compound  space group  functional  volume per atom [Å^3/atom]  observed
trigonal LiSmCu2P2  #164  r²SCAN  15.4  -
rhombohedral Sr2AgPBr2  #166  r2SCAN+rVV10  29.3  -
RbF  F-43m  r²SCAN  29.9  RbF (Fm-3m): volume = 22.43 Å³/atom (diffraction)
BaAu2  P6/mmm  r²SCAN  28.4  volume = 27.44 Å³/atom (diffraction)
orthorhombic ordered In0.5Ga0.5I  #38  r2SCAN+rVV10  33.7  -
tetragonal LiBe2AlS4  #82  r²SCAN  16.7  -
orthorhombic SrCdSn  #62  r²SCAN  29.2  -
tetragonal InAlWO6  #102  r²SCAN  10.9  -